## Zr$_{2}$CTl MAX phase
r2SCAN results
elastic constant C33: 224.3 GPa
elastic constant C44: 66.68 GPa
Poisson's ratio (Hill average): 0.232
longitudinal speed of sound in a polycrystal: 5.122 km/s
transverse speed of sound in a polycrystal: 3.027 km/s
elastic Debye temperature: 377.2 K

## tetragonal Be$_{3}$ZnO$_{4}$ (I$\bar{4}$2m)
PBE results
elastic constant C33: 255.6 GPa
elastic constant C44: 143.5 GPa
Poisson's ratio (Hill average): 0.258
longitudinal speed of sound in a polycrystal: 9.053 km/s
transverse speed of sound in a polycrystal: 5.170 km/s
elastic Debye temperature: 850.2 K

## trigonal Cu$_{2}$InAlO$_{4}$ (P$\bar{3}$m1)
PBEsol results
elastic constant C33: 441.8 GPa
elastic constant C44: 25.51 GPa
Poisson's ratio (Hill average): 0.354
longitudinal speed of sound in a polycrystal: 6.095 km/s
transverse speed of sound in a polycrystal: 2.900 km/s
elastic Debye temperature: 428.1 K

## Ni3Cd2Ga (P4/mmm)
PBE results
elastic constant C33: 144.8 GPa
elastic constant C44: 73.71 GPa
Poisson's ratio (Hill average): 0.344
longitudinal speed of sound in a polycrystal: 4.425 km/s
transverse speed of sound in a polycrystal: 2.159 km/s
elastic Debye temperature: 296.9 K

## NbN (I41md)
LDA results
elastic constant C33: 679.4 GPa
elastic constant C44: 235.8 GPa
Poisson's ratio (Hill average): 0.207
longitudinal speed of sound in a polycrystal: 9.090 km/s
transverse speed of sound in a polycrystal: 5.527 km/s
elastic Debye temperature: 830.5 K
observed: NbN (hexagonal epsilon-NbN, P63/mmc): Poisson's ratio 0.272 (ceramic, 300 K, ultrasonic interferometry), longitudinal speed of sound 8.77 km/s (ceramic, 300 K, ultrasonic interferometry), transverse speed of sound 4.91 km/s (ceramic, 300 K, ultrasonic interferometry), Debye temperature 738 K (ceramic, 300 K, from elastic constants, ultrasonic interferometry)

## Se (P3121)
PBE+D3 results
elastic constant C33: 87.11 GPa
elastic constant C44: 25.88 GPa
Poisson's ratio (Hill average): 0.214
observed: C33 76.1 GPa (trigonal, single crystal, 298 K), C44 14.8 GPa (trigonal, single crystal, 298 K), Poisson's ratio 0.27

## rhombohedral Pb$_{2}$CuO$_{2}$Br (R$\bar{3}$m)
PBE+U results
elastic constant C33: 96.81 GPa
elastic constant C44: 6.64 GPa
Poisson's ratio (Hill average): 0.416
longitudinal speed of sound in a polycrystal: 3.187 km/s
transverse speed of sound in a polycrystal: 1.206 km/s
elastic Debye temperature: 142.8 K

## rhombohedral GaBP$_{2}$ (R3m), lattice parameters set to AlBP$_{2}$ values
PBEsol results
elastic constant C33: 265.0 GPa
elastic constant C44: 71.18 GPa
Poisson's ratio (Hill average): 0.197
longitudinal speed of sound in a polycrystal: 7.498 km/s
transverse speed of sound in a polycrystal: 4.608 km/s
elastic Debye temperature: 602.9 K

## trigonal Ge$_{2}$Si (P3m1)
PBE results
elastic constant C33: 154.9 GPa
elastic constant C44: 47.16 GPa
Poisson's ratio (Hill average): 0.201
Vickers hardness (empirical estimate): 7.907 GPa
longitudinal speed of sound in a polycrystal: 5.750 km/s
transverse speed of sound in a polycrystal: 3.518 km/s

## trigonal Sn$_{3}$BrI$_{5}$ (P3m1), lattice parameters set to Ge$_{3}$BrI$_{5}$ values
rVV10 results
elastic constant C33: 55.19 GPa
elastic constant C44: 15.10 GPa
Poisson's ratio (Hill average): 0.358

## hexagonal CdS
PBE results
elastic constant C33: 85.87 GPa
elastic constant C44: 15.03 GPa
Poisson's ratio (Hill average): 0.354
longitudinal speed of sound in a polycrystal: 4.070 km/s
transverse speed of sound in a polycrystal: 1.936 km/s
elastic Debye temperature: 218.8 K
observed: C33 93.8 GPa (hexagonal, single crystal, constant electric field), C44 15.04 GPa (wurtzite), Poisson's ratio 0.364 (isotropic average of measured elastic constants), longitudinal speed of sound 4.5 km/s (single crystal, 300 K, piezoelectrically active mode), transverse speed of sound 1800 m/s (hexagonal, class 6mm, piezoelectrically stiffened shear mode v4D), Debye temperature 215 K (hexagonal)

## hexagonal CdTe
r2SCAN results
elastic constant C33: 70.75 GPa
elastic constant C44: 11.40 GPa
Poisson's ratio (Hill average): 0.346
longitudinal speed of sound in a polycrystal: 3.220 km/s
transverse speed of sound in a polycrystal: 1.561 km/s
elastic Debye temperature: 159.1 K
observed: CdTe (sphalerite, F-43m): Debye temperature 163 K (0 K); CdTe (zincblende, F-43m): Poisson's ratio 0.41, longitudinal speed of sound 3.35 km/s, transverse speed of sound 1.7 km/s (300 K)

## HfTiC2 (P4/mmm)
r2SCAN results
elastic constant C33: 530.2 GPa
elastic constant C44: 184.0 GPa
Poisson's ratio (Hill average): 0.198
longitudinal speed of sound in a polycrystal: 7.457 km/s
transverse speed of sound in a polycrystal: 4.576 km/s
elastic Debye temperature: 668.0 K

## trigonal ScInGaN$_{3}$ (P3m1)
PBE results
elastic constant C33: 256.2 GPa
elastic constant C44: 39.50 GPa
Poisson's ratio (Hill average): 0.326
longitudinal speed of sound in a polycrystal: 6.275 km/s
transverse speed of sound in a polycrystal: 3.189 km/s
elastic Debye temperature: 439.7 K

## trigonal LuScO$_{3}$ (P3m1)
PBEsol results
elastic constant C33: 202.4 GPa
elastic constant C44: 93.74 GPa
Poisson's ratio (Hill average): 0.393
longitudinal speed of sound in a polycrystal: 5.392 km/s
transverse speed of sound in a polycrystal: 2.268 km/s
elastic Debye temperature: 337.8 K

## rhombohedral MgTl$_{2}$As$_{2}$ (R$\bar{3}$m)
PBE results
elastic constant C33: 61.10 GPa
elastic constant C44: 6.39 GPa

## trigonal InGaAlAs$_{3}$ (P3m1)
PBEsol results
elastic constant C33: 129.6 GPa
elastic constant C44: 30.87 GPa
Poisson's ratio (Hill average): 0.271
Vickers hardness (empirical estimate): 5.287 GPa
longitudinal speed of sound in a polycrystal: 4.758 km/s
transverse speed of sound in a polycrystal: 2.669 km/s

## rhombohedral MgGeN$_{2}$ (R3m)
PBEsol results
elastic constant C33: 304.6 GPa
elastic constant C44: 52.59 GPa

## ZnGeN2 (R-3m)
PBEsol results
elastic constant C33: 427.1 GPa
elastic constant C44: 61.92 GPa
Poisson's ratio (Hill average): 0.288
longitudinal speed of sound in a polycrystal: 7.105 km/s
transverse speed of sound in a polycrystal: 3.874 km/s
elastic Debye temperature: 607.8 K

## MoSiC2 (P3m1)
PBEsol results
elastic constant C33: 477.1 GPa
elastic constant C44: 58.77 GPa
Poisson's ratio (Hill average): 0.340
longitudinal speed of sound in a polycrystal: 7.927 km/s
transverse speed of sound in a polycrystal: 3.906 km/s
elastic Debye temperature: 581.0 K

## AgNO3 (R-3c)
PBEsol results
elastic constant C33: 41.36 GPa
elastic constant C44: 11.13 GPa

## tetragonal SnSi$_{4}$C$_{5}$ (I$\bar{4}$m2)
PBE results
elastic constant C33: 332.1 GPa
elastic constant C44: 189.7 GPa
Poisson's ratio (Hill average): 0.183
Vickers hardness (empirical estimate): 23.25 GPa
longitudinal speed of sound in a polycrystal: 9.729 km/s
transverse speed of sound in a polycrystal: 6.061 km/s

## Sr2TiIrO6 (P4/mmm)
LDA results
elastic constant C33: 390.6 GPa
elastic constant C44: 88.21 GPa
Poisson's ratio (Hill average): 0.291
longitudinal speed of sound in a polycrystal: 6.960 km/s
transverse speed of sound in a polycrystal: 3.781 km/s
elastic Debye temperature: 553.9 K

## rhombohedral Y$_{4}$AgHg$_{2}$Ga (R$\bar{3}$m)
PBEsol results
elastic constant C33: 127.5 GPa
elastic constant C44: 25.66 GPa
Poisson's ratio (Hill average): 0.326
longitudinal speed of sound in a polycrystal: 3.726 km/s
transverse speed of sound in a polycrystal: 1.895 km/s
elastic Debye temperature: 220.2 K